DFT results

formula	symmetry	observed	functional	result
Nb5Ga3	I4/mcm	volume 16.78 Å³/atom (diffraction)	r2SCAN-L	volume 16.9 Å^3/atom
Fe2Mo3O8	P63mc	-	HSE06	E_f -1.86 eV/atom
CaGeO3 perovskite	Pnma	volume 10.32 Å³/atom (diffraction)	revPBE	volume 11.0 Å^3/atom
fcc Pt	-	-	r2SCAN+D3	local spin moment on Pt 0.00 Bohr magnetons